DFT results

Measurements on ZnP2 (P41212) find a refractive index of 3.115 (single crystal, at 632.8 nm, along c, 293 K). With GGA-PBEsol, we obtain for orthorhombic ZnP2 (Pna2_1, no. 33) a ⟨ε∞⟩ of 10.21 and an isotropically averaged refractive index n(λ → ∞) of 3.196.
Calculations on monoclinic Zn3CaTe4 (Pm, no. 6) with GGA-PBEsol (remark: doubtful) yield a ⟨ε∞⟩ of 7.861 and an isotropically averaged refractive index n(λ → ∞) of 2.804.
Calculations on tetragonal ordered Cs0.5Na0.5MgSb0.75As0.25 (I4mm, no. 107) with r²SCAN (remark: doubtful) yield a ⟨ε∞⟩ of 6.713 and an isotropically averaged refractive index n(λ → ∞) of 2.591.
Calculations on Al5As3Sb2 (Imm2) with GGA-PBEsol (remark: doubtful) yield a ⟨ε∞⟩ of 10.84, an average lattice thermal conductivity at 300 K of 26.02 W m-1 K-1, an orientation-averaged phonon thermal conductivity at 300 K for isotopically pure material of 26.29 W m-1 K-1 and an isotropically averaged refractive index n(λ → ∞) of 3.293.
Calculations on monoclinic Al2MgSe2S2 (P2, no. 3) with GGA-PBEsol yield a ⟨ε∞⟩ of 5.209 and an isotropically averaged refractive index n(λ → ∞) of 2.282.
Calculations on monoclinic ZnSrTeO5 (C2/c, no. 15) with EV93 yield a ⟨ε∞⟩ of 3.586 and an isotropically averaged refractive index n(λ → ∞) of 1.894.
Calculations on triclinic LiCsTeBrCl5 (P1, no. 1) with GGA-PBEsol yield a ⟨ε∞⟩ of 3.196 and an isotropically averaged refractive index n(λ → ∞) of 1.788.
Calculations on Ba2Y2O5 (C2/m) (-3% uniaxial strain along [100]) with r2SCAN+D3(BJ)-ATM yield a ⟨ε∞⟩ of 3.936 and an isotropically averaged refractive index n(λ → ∞) of 1.984.
Calculations on RbCdLaF6 (P312) with r2SCAN+D3(BJ)-ATM yield a ⟨ε∞⟩ of 2.019, an isotropically averaged refractive index n(λ → ∞) of 1.421 and a birefringence (ne − no) of -0.073.
Calculations on tetragonal ordered Ba0.5Sr0.5WO4 (I-4m2, no. 119) with r²SCAN yield a ⟨ε∞⟩ of 2.911, an isotropically averaged refractive index n(λ → ∞) of 1.706 and a birefringence (ne − no) of 0.089.
Calculations on tetragonal HfRb2IBr5 (I4mm, no. 107) ([110], [001] shear strain component = +2.25%) with r²SCAN yield a ⟨ε∞⟩ of 3.249 and an isotropically averaged refractive index n(λ → ∞) of 1.802.
With r²SCAN, we obtain for MoN2 (P-6m2) (remark: doubtful) a ⟨ε∞⟩ of 14.88 and an isotropically averaged refractive index n(λ → ∞) of 3.858.
With GGA-PBEsol, we obtain for Fr2LuAgI5Br (I4mm) a ⟨ε∞⟩ of 4.573, an isotropically averaged refractive index n(λ → ∞) of 2.138 and a birefringence (ne − no) of -0.057.
With GGA-PBEsol, we obtain for orthorhombic InKH2 (Cmcm, no. 63) (remark: doubtful) a ⟨ε∞⟩ of 6.148 and an isotropically averaged refractive index n(λ → ∞) of 2.479.
Experiment gives AlAs (F-43m) an electronic permittivity of 8.16 (sphalerite, extrapolated to high frequency) and a refractive index of 3.2 (zincblende, 298 K). With PBEsol+D4, we obtain for zinc-blende AlAs a ⟨ε∞⟩ of 9.417, an isotropically averaged refractive index n(λ → ∞) of 3.069 and a birefringence (ne − no) of 0.000.
With r²SCAN, we obtain for monoclinic K2HSI (P2_1/m, no. 11) a ⟨ε∞⟩ of 2.724 and an isotropically averaged refractive index n(λ → ∞) of 1.651.
With GGA-PBEsol, we obtain for orthorhombic B3N2P (C222, no. 21) (remark: doubtful) a ⟨ε∞⟩ of 6.849, an average lattice thermal conductivity at 300 K of 98.06 W m-1 K-1, an orientation-averaged phonon thermal conductivity at 300 K for isotopically pure material of 104.3 W m-1 K-1 and an isotropically averaged refractive index n(λ → ∞) of 2.617.
Calculations on Ca2S5O (C2) with BLYP (remark: doubtful) yield a ⟨ε∞⟩ of 5.352 and an isotropically averaged refractive index n(λ → ∞) of 2.313.
With GGA-PBEsol, we obtain for hexagonal NaO (P-6m2, no. 187) a ⟨ε∞⟩ of 2.621 and an isotropically averaged refractive index n(λ → ∞) of 1.619.
Calculations on monoclinic ordered Cs1.5Rb0.5AuSb (Pm, no. 6) with GGA-PBEsol (remark: doubtful) yield a ⟨ε∞⟩ of 7.520 and an isotropically averaged refractive index n(λ → ∞) of 2.742.
With GAM, we obtain for monoclinic Ga2Te2S (Cc, no. 9) a ⟨ε∞⟩ of 6.986 and an isotropically averaged refractive index n(λ → ∞) of 2.643.
Calculations on Rb2CaCdF6 (Fm-3m) with AK13 yield a ⟨ε∞⟩ of 2.005, an isotropically averaged refractive index n(λ → ∞) of 1.416 and a birefringence (ne − no) of 0.000.
With GGA-PBEsol, we obtain for monoclinic Zn2MgSeTeS (Cm, no. 8) (remark: doubtful) a ⟨ε∞⟩ of 6.741 and an isotropically averaged refractive index n(λ → ∞) of 2.596.
Calculations on rhombohedral W2Sr2BaO9 (R3m, no. 160) with r²SCAN yield a ⟨ε∞⟩ of 4.435, an isotropically averaged refractive index n(λ → ∞) of 2.106 and a birefringence (ne − no) of -0.121.